Compound	Space group	measured	Functional	Remark	Result
rhombohedral ZnGeS3	R3c, rhombohedral	-	PET-MAD-S 1.6+D3(BJ) (machine-learned potential)	-	C11 132.2 GPa; C12 95.27 GPa; C13 50.27 GPa; C33 128.7 GPa; C44 2.33 GPa; highest phonon frequency at q = 0 for the cell used in the calculation 370.8 cm^-1
NiCu2Al	F-43m	-	SevenNet-0 (machine-learned potential)	-	C11 144.2 GPa; C12 151.9 GPa; C44 69.39 GPa
hexagonal RbZnBr3	P6_3/mmc, hexagonal	-	DFT (PBEsol)	-	C11 30.53 GPa; C12 11.38 GPa; C13 6.26 GPa; C33 43.41 GPa; C44 -2.27 GPa; highest phonon frequency at q = 0 for the cell used in the calculation 199.6 cm^-1
tetragonal AgBS2	I-42d, tetragonal	-	PET-OMat-S (machine-learned potential)	-	C11 135.2 GPa; C12 78.65 GPa; C13 74.31 GPa; C33 107.0 GPa; C44 -51.66 GPa
Fe3Ni2	R-3m	-	PET-OMat-S (machine-learned potential)	-	C11 276.7 GPa; C12 133.4 GPa; C13 82.60 GPa; C33 333.9 GPa; C44 37.43 GPa
hexagonal Hf3P2S3	P-62m, hexagonal	-	DFT (r2SCAN)	doubtful: the cell is unstable against strain in DFT	C11 255.7 GPa; C12 113.4 GPa; C13 34.73 GPa; C33 160.1 GPa; C44 -14.88 GPa
rhombohedral yttrium orthoaluminate	R-3c, rhombohedral	-	DFT (PBEsol)	doubtful: the cell is unstable against strain in DFT	C11 133.0 GPa; C12 415.3 GPa; C13 95.65 GPa; C33 371.2 GPa; C44 107.7 GPa
bcc niobium	-	C11 = 246 GPa (single crystal, 300 K), C12 = 134 GPa (single crystal, 300 K), C44 = 28.7 GPa (bcc, 298 K)	MACE-MPA-0 (machine-learned potential)	-	C11 233.4 GPa; C12 120.2 GPa; C44 -16.71 GPa
body-centered cubic silver	-	-	DFT (PBE)	-	C11 92.16 GPa; C12 97.33 GPa; C44 60.98 GPa; highest phonon frequency at q = 0 for the cell used in the calculation 165.2 cm^-1
AgCuAl3	P3m1	-	EAM (force field)	-	C11 55.01 GPa; C12 94.17 GPa; C13 60.58 GPa; C33 120.1 GPa; C44 5.38 GPa
trigonal Rb2LiFeF6	P-3m1, trigonal	-	DFT (PBE)	-	C11 41.13 GPa; C12 15.98 GPa; C13 6.06 GPa; C33 74.63 GPa; C44 0.02 GPa; largest local spin magnetic moment μ_spin 3.902 μB
CsTi2CP	P4mm	-	DFT (PBEsol)	doubtful	C11 123.0 GPa; C12 63.30 GPa; C13 16.22 GPa; C33 62.50 GPa; C44 -0.93 GPa
NiCuIn	P3m1	-	PET-OMat-S (machine-learned potential)	-	C11 188.9 GPa; C12 105.8 GPa; C13 78.65 GPa; C33 199.1 GPa; C44 15.86 GPa
tetragonal AuCuAl4	I422, tetragonal	-	EAM (force field)	-	C11 78.64 GPa; C12 89.18 GPa; C13 65.81 GPa; C33 98.29 GPa; C44 -18.09 GPa
rhombohedral K2NaAu3Sb2	R-3m, rhombohedral	-	PET-MAD-S 1.6 (machine-learned potential)	-	C11 36.91 GPa; C12 13.80 GPa; C13 16.48 GPa; C33 49.54 GPa; C44 5.79 GPa; highest phonon frequency at q = 0 for the cell used in the calculation 189.8 cm^-1
LiSbTi2O6	R3	-	MACE-MPA-0 (machine-learned potential)	doubtful: the cell is unstable against strain in DFT	C11 141.6 GPa; C12 56.93 GPa; C13 21.45 GPa; C33 130.2 GPa; C44 -12.32 GPa
tetragonal LaScNb2O8	I-4, tetragonal	-	MACE-MPA-0 (machine-learned potential)	-	C11 206.7 GPa; C12 126.3 GPa; C13 79.92 GPa; C33 152.0 GPa; C44 19.64 GPa; highest phonon frequency at q = 0 for the cell used in the calculation 765.2 cm^-1
hexagonal NiPdGe	P-62m, hexagonal	-	SevenNet-0 (machine-learned potential)	-	C11 170.7 GPa; C12 171.8 GPa; C13 122.7 GPa; C33 162.8 GPa; C44 24.16 GPa; highest phonon frequency at q = 0 for the cell used in the calculation 209.8 cm^-1
rhombohedral ZrSiC2	R3m, rhombohedral	-	DFT (PBE)	doubtful: the cell is unstable against strain in DFT	C11 272.8 GPa; C12 85.47 GPa; C13 90.43 GPa; C33 344.0 GPa; C44 -7.68 GPa
rhombohedral In5PAs3Sb	R3m, rhombohedral	-	DFT (PBEsol)	doubtful	C11 67.97 GPa; C12 61.54 GPa; C13 31.59 GPa; C33 99.04 GPa; C44 22.60 GPa
β-tin nitride	-	-	PET-OMAD-S (machine-learned potential)	-	C11 152.2 GPa; C12 108.5 GPa; C13 68.73 GPa; C33 238.1 GPa; C44 -14.97 GPa
cubic Ta3In5	Im-3m, cubic	-	PET-OMAD-S (machine-learned potential)	-	C11 63.10 GPa; C12 152.3 GPa; C44 63.75 GPa; highest phonon frequency at q = 0 for the cell used in the calculation 188.9 cm^-1
tetragonal Nb2ZrTiO8	I-42m, tetragonal	-	MACE-MPA-0 (machine-learned potential)	-	C11 346.9 GPa; C12 157.3 GPa; C13 112.3 GPa; C33 261.7 GPa; C44 -554.8 GPa; highest phonon frequency at q = 0 for the cell used in the calculation 650.8 cm^-1
hexagonal LiY3S3Se2	P-62m, hexagonal	-	DFT (PBEsol)	-	C11 56.96 GPa; C12 49.14 GPa; C13 20.13 GPa; C33 46.14 GPa; C44 -4.23 GPa
tetragonal Pr2SnGe2	P4/mbm, tetragonal	-	MACE-MPA-0 (machine-learned potential)	-	C11 55.79 GPa; C12 85.70 GPa; C13 41.53 GPa; C33 120.3 GPa; C44 44.29 GPa; highest phonon frequency at q = 0 for the cell used in the calculation 189.1 cm^-1
tetragonal Mn2CoNi	P4/mmm, tetragonal	-	MEAM (force field)	doubtful: it relaxed to a cell whose proportions differ from the given one's by over 8%	C11 110.0 GPa; C12 225.7 GPa; C13 156.1 GPa; C33 216.2 GPa; C44 88.76 GPa
tetragonal Sc2S2Se	I-4m2, tetragonal	-	PET-OMAD-S (machine-learned potential)	doubtful: the cell is unstable against strain in DFT	C11 99.75 GPa; C12 39.83 GPa; C13 46.21 GPa; C33 152.6 GPa; C44 -45.11 GPa
rhombohedral MgGePAs	R3m, rhombohedral	-	PET-OMat-S (machine-learned potential)	-	C11 56.72 GPa; C12 55.59 GPa; C13 31.42 GPa; C33 104.6 GPa; C44 20.96 GPa
rhombohedral MgGeTi2O6	R3, rhombohedral	-	DFT (PBE)	doubtful	C11 235.8 GPa; C12 142.9 GPa
tetragonal IrCuAl4	I422, tetragonal	-	PET-OMat-S (machine-learned potential)	-	C11 141.4 GPa; C12 144.6 GPa; C13 78.66 GPa; C33 170.4 GPa; C44 14.83 GPa
rhombohedral PtCoOSe	R3m, rhombohedral	-	MACE-MPA-0 (machine-learned potential)	doubtful: it relaxed to a cell whose proportions differ from the given one's by over 8%	C11 75.27 GPa; C12 83.76 GPa; C13 52.52 GPa; C33 98.37 GPa; C44 30.19 GPa
tetragonal W2NiCuAl4	P4/mmm, tetragonal	-	MACE-MPA-0 (machine-learned potential)	-	C11 202.8 GPa; C12 207.0 GPa; C13 131.8 GPa; C33 292.7 GPa; C44 68.81 GPa